Computed values

ordered Ta0.25Nb0.75As0.5P0.5 (Cm, monoclinic); r2SCAN meta-GGA; lattice constant a 12.08 Å; lattice constant b 3.387 Å; lattice constant c 6.806 Å; density 8.341 g/cm³; mean distance to the nearest neighbour 2.554 Å; β of the conventional cell 106.3 °
Sc2Ga2AlN5 (R3m); EV93; hole mass (harmonic mean over directions) 0.690 m_e
lutetium bismuth oxide LuBiO3 (R-3, rhombohedral), at p = 2 GPa; r2SCAN meta-GGA; volume 14.6 Å³ per atom
TaMoSe3Te (P3m1, trigonal); HSE06+D3(BJ); volume 20.6 Å³ per atom
rocksalt yttrium mononitride (Fm-3m, cubic), (001) biaxial strain, ε = +0.5%; r2SCAN meta-GGA; lowest optical phonon at the zone centre (negative if imaginary) 181.8 cm⁻¹
beryllium mercury zinc sulfide Be3Hg2ZnS6 (P3m1, trigonal), (0001) biaxial strain, ε = -2.4%; DFT (PBEsol); energy relative to the unstrained cell 8.980 meV/atom; mean in-plane stress, positive in tension -3.396 GPa
BaNiO3 (P63mc), +0.8% uniaxial strain along [1-100]; DFT (PBEsol); computed smallest direct gap 1.186 eV
MoVS2Se2 (P-6m2, hexagonal); DFT (PBEsol) (remark: doubtful: it includes the strain energy of another functional's geometry); formation energy -0.83 eV per atom
nickel metasilicate (NiSiO3) (R-3, rhombohedral), cell parameters taken from NiGeO3; DFT (PBEsol) (remark: without LO-TO splitting); highest zone-center phonon frequency 670 cm⁻¹
WPd3 (P63/mmc); HSEsol; bulk modulus 267 GPa
Al2In2PAsSb2 (Fmm2); HSEsol; volume 27.2 Å³ per atom
Hg4Se3Te (P3m1); PET-MAD-S 1.6 (machine-learned potential); volume 31.2 Å³ per atom
ordered Sr0.5Ca0.5Al2O4 (Pm, monoclinic); r2SCAN meta-GGA; volume 10.7 Å³ per atom
HfZrAl (P63/mmc); HSE06 hybrid DFT; computed band gap 0.00 eV
Heusler TaRu2Al; r2SCAN meta-GGA; lowest optical phonon at the zone centre (negative if imaginary) 178.8 cm⁻¹
PbSb2S4 (R-3m); r2SCAN+rVV10; volume 24.8 Å³ per atom
niobium oxide phosphate (NbPO5) (P4/nmm, tetragonal); r2SCAN meta-GGA; mean electronic relative permittivity 3.805; long-wavelength refractive index (mean over directions) 1.951; birefringence (extraordinary less ordinary index) -0.032
Ba2RhNbO6 (Fm-3m); DFT (PBEsol); volume 13.0 Å³ per atom
HfRuNiZn intermetallic (Pmmm, orthorhombic); HSE06 hybrid DFT; density of states within about 0.2 eV of the Fermi level 0.186 states/eV per atom; mean Fermi velocity 4.927 10⁵ m/s
LiZrIrSn (F-43m); r2SCAN meta-GGA; computed band gap 1.79 eV
AgCuHgSnS4 (I-4), +1.5% biaxial strain in the (100) plane; r2SCAN meta-GGA; volume 23.1 Å³ per atom
palladium hafnium selenide Pd3HfSe5 (R3, rhombohedral); MACE-MPA-0 (machine-learned potential); shear modulus (Hill average) 18.24 GPa; Young's modulus (Hill average) 50.43 GPa; elastic constant C11 108.7 GPa; elastic constant C12 62.99 GPa; elastic constant C13 64.65 GPa; elastic constant C33 68.72 GPa
Rh4Ni (I4/m), at 10 GPa; r2SCAN meta-GGA; change in volume -3.344 %
In2Al5As4P3 (R3m, rhombohedral); HSE06 hybrid DFT; mean electron effective mass 0.34 electron masses
sodium thallium cadmium telluride NaTlCdTe2 (C2/m, monoclinic); DFT (PBEsol) (remark: without LO-TO splitting); highest zone-center phonon frequency 168 cm⁻¹
LaIrAl5 (P4/mmm); PET-OMAD-S (machine-learned potential); volume 18.9 Å³ per atom
CdHgZnS3 (P3m1); M08-HX; computed smallest direct gap 3.835 eV
AuCuSn intermetallic (Imm2, orthorhombic); HSE06 hybrid DFT; formation energy -0.06 eV per atom
calcium cadmium zinc telluride CaCd2Zn2Te5 (R3m, rhombohedral); r2SCAN meta-GGA (remark: without LO-TO splitting); highest zone-center phonon frequency 232 cm⁻¹
Mg6Te5S (P31m, trigonal); PET-OMat-S (machine-learned potential); transverse speed of sound in a polycrystal 1.926 km/s; elastic Debye temperature 202.2 K
orthorhombic digallium triselenide; PET-OMAD-S (machine-learned potential); volume 24.4 Å³ per atom [experiment: Ga2Se3 (Cc): volume = 24.56 Å³/atom (diffraction)]
WRh2Al intermetallic (I4/mmm, tetragonal); DFT (PBEsol); bulk modulus 260 GPa